- CrZnAl2 in I-4m2: HSE06 (remark: doubtful: a missing or small moment may come from starting with too little spin, or none) ΔEf 0.1 eV per atom
- trigonal BaSrIn₄O₈ in P3̄1m, trigonal: EV93 (remark: doubtful) directionally averaged hole effective mass (harmonic mean) 3.432 m_0
- ZrNiAgAl in P-6m2: r2SCAN calculated band-gap energy 0.0 eV
- rhombohedral Zr₂VAl₃ in R3̄m, rhombohedral, under uniaxial strain of +2.4% in the [0001] direction: HSE06 minimum optical phonon frequency ω_min at the Γ point (imaginary modes negative) 138.0 cm^-1
- trigonal Ca₂Cu₃ in P3̄m1, trigonal: HSE06 calculated band-gap energy 0.0 eV
- trigonal PtNiSi in P3m1, trigonal, under uniaxial strain of +1.2% in the [11̄00] direction: PBEsol e-ph coupling constant 0.259, conduction-electron mean free path at 300 K 10.80 nm
- h-BN, under uniaxial strain of +1% in the [112̄0] direction: rev-vdW-DF2 calculated minimum direct band gap 4.517 eV; vs experiment: BN (hexagonal (layered), P63/mmc): smallest direct gap 6.42 eV (film, 300 K, photocurrent excitation spectroscopy)
- monoclinic Pb₂CaMoO₆ in C2/m, monoclinic: r2SCAN (remark: without LO-TO splitting) highest Γ-point phonon frequency 770 cm^-1
- monoclinic ZrTiBr₈ in P2, monoclinic: HSE06+BSE binding energy Eb of the lowest-energy direct exciton 1.704 eV, photon energy of the first optically allowed exciton resonance 2.158 eV
- double perovskite Ba₂LuNbO₆: HSE06 (remark: without LO-TO splitting) highest Γ-point phonon frequency 822 cm^-1
- rhombohedral GaAlS₃ in R32, rhombohedral: PET-OMAD-S (machine-learned potential) (remark: without LO-TO splitting) highest Γ-point phonon frequency 389 cm^-1
- monoclinic Mg₃La₃AlGa₂Si₃ in C2, monoclinic: HSEsol N(E) within ~0.4 eV of EF 0.297 states/eV per atom
- orthorhombic Rh₂CuIn₃ in Cmmm, orthorhombic: HISS calculated band-gap energy 0.0 eV
- tetragonal HfRhPtGa in I4̄m2, tetragonal: PBEsol ΔEf -0.9 eV per atom
- tetragonal La₅In in P4/mmm, tetragonal: HISS calculated band-gap energy 0.0 eV
- rhombohedral Sn₄Se₇S in R3m, rhombohedral: SCAN+rVV10 (remark: doubtful) directionally averaged hole effective mass (harmonic mean) 0.750 m_0
- Sc2TiGaC in P4/mmm: LDA calculated band-gap energy 0.0 eV
- GeSb4Se7 in P-3m1: r2SCAN+rVV10 length of lattice vector a 4.017 Å, cell length c 22.53 Å, density 5.869 g/cc, avg. NN distance rNN 2.810 Å, shortest Sb nearest-neighbour distance 2.785 Å, longest Sb–neighbour distance in the first coordination sphere 2.998 Å
- PtSnO in P3m1: RPA@r2SCAN (remark: doubtful: it includes the strain energy of another functional's geometry) ΔEf -0.5 eV per atom
- tetragonal MgCu₂SnTe₄ in I4̄2m, tetragonal: PBEsol (remark: without LO-TO splitting) highest Γ-point phonon frequency 268 cm^-1
- orthorhombic RuCu₂ in Immm, orthorhombic, constrained to the AgCu₂ lattice: MS1 N(E) within ~0.2 eV of EF 1.105 states/eV per atom, ⟨vF⟩ 2.869 10⁵ m/s
- tetragonal K₂MgSnS₄ in I4̄2m, tetragonal: r2SCAN+D3(BJ)-ATM calculated band-gap energy 3.1 eV
- trigonal SnPtS₂Se₂ in P3̄m1, trigonal, under biaxial strain of -2% in the (0001) plane: rev-vdW-DF2 atomic volume 22 Å3/atom
- tetragonal Zr₂TiAu in P4/mmm, tetragonal: PBEsol bulk modulus B 125 GPa
- monoclinic RbClF₂ in C2/m, monoclinic, constrained to the CsClF₂ lattice: PBEsol minimum optical phonon frequency ω_min at the Γ point (imaginary modes negative) 40.14 cm^-1, mean electronic dielectric constant ε∞ 1.973, n_avg (long-wavelength limit, mean over directions) 1.405
- Mg3Zn2O5 in I4/mmm, +3.6% shear strain between [001] and [100]: PBEsol minimum optical phonon frequency ω_min at the Γ point (imaginary modes negative) 115.9 cm^-1, direction-averaged lattice contribution to the thermal conductivity at 300 K 12.07 W/mK, lattice thermal conductivity perpendicular to the c axis at 300 K 13.23 W/mK, lattice thermal conductivity (κxx + κyy + κzz)/3 at 300 K with one isotope per element 12.31 W/mK
- BaWSe4 in I41/amd, -2% biaxial strain in the (001) plane: SCAN+rVV10 calculated band-gap energy 1.2 eV
- tetragonal MgAg₂PbS₄ in P4̄2m, tetragonal: PET-OMAD-S (machine-learned potential) Hill shear modulus 16.83 GPa, Young's modulus (Voigt–Reuss–Hill average) 45.83 GPa, c11 67.90 GPa, c12 48.51 GPa, c13 48.30 GPa, c33 70.34 GPa
- trigonal Tl₂Ga₂S₃Te in P3m1, trigonal, under 2 GPa: GW (G₀W₀@PBE) calculated band-gap energy 0.2 eV
- rhombohedral SrNi₂Cd in R3̄m, rhombohedral: LDA N(E) within ~0.2 eV of EF 0.537 states/eV per atom
- Zr2Ir in I4/mmm: LDA ΔEf -0.6 eV per atom
- rhombohedral Cd₃Zn₂Se₂Te₃ in R3m, rhombohedral: PBEsol Debye temperature derived from elastic moduli 192.3 K